Calculated properties

NaPF6 (Fm-3m) | DFT (PBEsol) | average electronic part of the relative permittivity 1.672 | polarization-averaged long-wavelength refractive index 1.293 | optical anisotropy Δn (n_e − n_o) 0.000
GeZrO4 (P-4m2) | DFT (PBEsol) (remark: doubtful) | average electronic part of the relative permittivity 6.072 | polarization-averaged long-wavelength refractive index 2.464
marcasite iron disulphide (Pnnm), +3% (001) biaxial strain, out-of-plane dimension fixed | DFT (PBE) (remark: doubtful) | average electronic part of the relative permittivity 22.68 | polarization-averaged long-wavelength refractive index 4.762 [observed: unstrained FeS2 (Pa-3): electronic permittivity = 21.32 (infrared reflectivity oscillator fit); unstrained FeS2 (pyrite type, Pa-3): refractive index = 2.5 (at 496 nm)]
ordered Sc0.75Ga0.25N (C2/m) | r2SCAN meta-GGA | average electronic part of the relative permittivity 8.710
wurtzite aluminium phosphide, +3% uniaxial deformation along [11-20] | r2SCAN meta-GGA | average electronic part of the relative permittivity 7.405 [observed: unstrained AlP (F-43m): electronic permittivity = 7.54]
ScGaN2 (R-3m) | DFT (PBE) (remark: doubtful) | average electronic part of the relative permittivity 10.06 | polarization-averaged long-wavelength refractive index 3.172
LaYO3 (P3m1) | DFT-LDA | average electronic part of the relative permittivity 4.649 | polarization-averaged long-wavelength refractive index 2.156 | optical anisotropy Δn (n_e − n_o) -0.044
4H-silicon carbide | DFT-LDA | average electronic part of the relative permittivity 7.141 [observed: electronic permittivity = 6.56 (4-layer polytype, in the basal plane, long-wavelength limit of Cauchy fit to measured indices)]